With LDA, we obtain for the neutral C vacancy (V_C) in AgBa2CIr (#123) (30-atom cell) a DOS within ~0.4 eV of EF of 0.525 states/eV per atom.
Calculations on the neutral Si vacancy (V_Si) in CaCo2PSi (#107) (25-atom cell) with HSE06 yield a DOS within ~0.4 eV of EF of 0.266 states/eV per atom.
With GGA-PBEsol, we obtain for Ag substituting for Ir (next to 4 Ir and 8 Ta) in Ta3WIr4 (Pmmm) (1 in 16) a DOS within ~0.4 eV of EF of 0.625 states/eV per atom.
With r²SCAN, we obtain for a neutral Sb antisite on the Ga site (Sb_Ga) in Ga2SbSr5 (#69) (32-atom cell) a DOS within ~0.4 eV of EF of 0.726 states/eV per atom.
Calculations on Cd substituting for W (Cd_W) in tungsten diphosphide (#36) (1 in 12) with HSE06 yield a DOS within ~0.4 eV of EF of 0.146 states/eV per atom.
With r²SCAN, we obtain for a neutral Ba vacancy (site 2 of 2) in Ba3YHf2O9 (P-3m1) (30-atom cell) a DOS within ~0.4 eV of EF of 0.859 states/eV per atom.
Calculations on TiSnSSe3 (Cm) with LDA (remark: doubtful) yield a DOS within ~0.4 eV of EF of 0.345 states/eV per atom.
With r²SCAN+SOC, we obtain for a neutral Zn vacancy (site 1 of 3) in Pt2Cu3Zn3 (Pmmm) (32-atom cell) a DOS within ~0.4 eV of EF of 0.263 states/eV per atom.
Calculations on the neutral Sc vacancy (V_Sc) (13-fold site) in ordered Sc4.5Al1.5N (#164) (28-atom cell) with r²SCAN+rVV10 yield a DOS within ~0.4 eV of EF of 0.674 states/eV per atom.
Calculations on the neutral F vacancy (V_F) in a sheet of CF2Ti2 (45-atom cell) with MS1 yield a DOS within ~0.4 eV of EF of 0.342 states/eV per atom.
Calculations on Al8Fe4U (#12) with r²SCAN yield a DOS within ~0.4 eV of EF of 0.608 states/eV per atom, an electron spin polarization in an energy window around EF of -12.33 % and a largest local spin magnetic moment μ_spin of 1.940 μB. As measured, Al8Fe4U (I4/mmm) has an ordered moment of 1.08 μB (single crystal, for Fe, 4.2 K, single-crystal neutron diffraction).
With r²SCAN+D3(BJ), we obtain for titanium monoselenide (#67) a DOS within ~0.4 eV of EF of 0.645 states/eV per atom.
With r²SCAN, we obtain for Pb4Se4SnTe4Zn3 (#12) a DOS within ~0.4 eV of EF of 0.115 states/eV per atom.
With r²SCAN+SOC, we obtain for Sb substituting for Se (Sb_Se) in CuGePSe (#160) (1 in 13) a DOS within ~0.4 eV of EF of 0.209 states/eV per atom.
Calculations on a neutral Mg antisite on the Rh site (Mg_Rh) in In3Mg3NiRh2 (#189) (27-atom cell) with GGA-PBEsol yield a DOS within ~0.4 eV of EF of 0.460 states/eV per atom.
Calculations on Ga substituting for Au (site 2 of 3) in Sr2Au4InSn3 (C222) (1 in 12) with GGA-PBEsol yield a DOS within ~0.4 eV of EF of 0.370 states/eV per atom.
With rMS-RPBEl, we obtain for a neutral native Si interstitial (Si_i) in Al3AuSi2Y3 (#157) (27-atom cell) a DOS within ~0.4 eV of EF of 0.399 states/eV per atom.
With HSE06, we obtain for Ir3MoZr4 (#139) a DOS within ~0.4 eV of EF of 0.323 states/eV per atom.
With LDA, we obtain for Cr substituting for Fe (Cr_Fe) (site 4 of 5) in CoFe5MnNi5 (#99) (20% Cr) a DOS within ~0.4 eV of EF of 1.169 states/eV per atom, an electron spin polarization in an energy window around EF of -6.41 %, a net magnetic moment of the simulation cell (spin only) of 12.13 μB and a largest local spin magnetic moment μ_spin of 2.355 μB.
With r²SCAN+SOC, we obtain for a neutral native Sn interstitial (Sn_i) in CaIrSn3 (#107) (25-atom cell) a DOS within ~0.4 eV of EF of 0.344 states/eV per atom.
Calculations on InNiRuZr (#216) with r²SCAN yield a DOS within ~0.4 eV of EF of 0.645 states/eV per atom.
With r²SCAN+D3(BJ)-ATM, we obtain for K substituting for Ba (K_Ba) (14-fold site) in Ba5Bi3 (#193) (1 in 20) a DOS within ~0.4 eV of EF of 0.361 states/eV per atom.
Calculations on the neutral Zr vacancy (V_Zr) in Ge2NiZr (#129) (32-atom cell) with GGA-PBEsol yield a DOS within ~0.4 eV of EF of 0.612 states/eV per atom.
Calculations on the neutral Ta vacancy (V_Ta) (site 1 of 3) in NbRu6Ta5 (#12) (24-atom cell) with GGA-PBEsol yield a DOS within ~0.4 eV of EF of 0.771 states/eV per atom.
Calculations on a neutral Pd vacancy (next to 2 Co, 6 Ni and 4 Pd) in Co2Pd3Ni3 (Cm) (24-atom cell) with SOGGA yield a DOS within ~0.4 eV of EF of 1.313 states/eV per atom, an electron spin polarization in an energy window around EF of -65.41 %, a net magnetic moment of the simulation cell (spin only) of 19.73 μB and a largest local spin magnetic moment μ_spin of 1.904 μB.
Calculations on Y substituting for In (Y_In) in L12 InPt3 (#221) (25% Y) with TASK yield a DOS within ~0.4 eV of EF of 0.616 states/eV per atom.
Calculations on Ta substituting for Fe in L12 Fe3Pt (Pm-3m) (1 in 24) with HSE06 (remark: doubtful: the run may have ended in a false, metastable or unconverged electronic or spin state) yield a DOS within ~0.4 eV of EF of 0.342 states/eV per atom and an electron spin polarization in an energy window around EF of -37.49 %.
Calculations on AuSbTl (#33) with rev-vdW-DF2 yield a DOS within ~0.4 eV of EF of 0.310 states/eV per atom.
With GGA-PBEsol, we obtain for a neutral Si antisite on the Sn site (Si_Sn) (site 4 of 6) in ordered Sn0.6Ge0.1Si0.3 (#1) (30-atom cell) a DOS within ~0.4 eV of EF of 0.152 states/eV per atom.
Calculations on Mo6NbTa5 (#71) with r²SCAN yield a DOS within ~0.4 eV of EF of 0.739 states/eV per atom.
With HSE06, we obtain for C substituting for B (C_B) in Ag2BBaSe4 (#121) (1 in 4) a DOS within ~0.4 eV of EF of 0.270 states/eV per atom.
Calculations on a neutral Ca-on-Sc antisite (site 1 of 2) in CaSc4Se5 (C2/m) (30-atom cell) with GGA-PBEsol yield a DOS within ~0.4 eV of EF of 0.465 states/eV per atom.